* SnGeSSe (R3m): optB88-vdW volume 24.6 Å³/atom
* SrIr$_2$ (Fd$\bar{3}$m): PBEsol volume 18.6 Å³/atom
* rutile-type RuO$_2$, +1.5% uniaxial strain along [110]: SevenNet-0 (machine-learned potential) volume 10.9 Å³/atom; vs experiment: unstrained RuO2 (P42/mnm): volume 10.45 Å³/atom (diffraction)
* CaAgTeF (P4/nmm): LDA volume 19.2 Å³/atom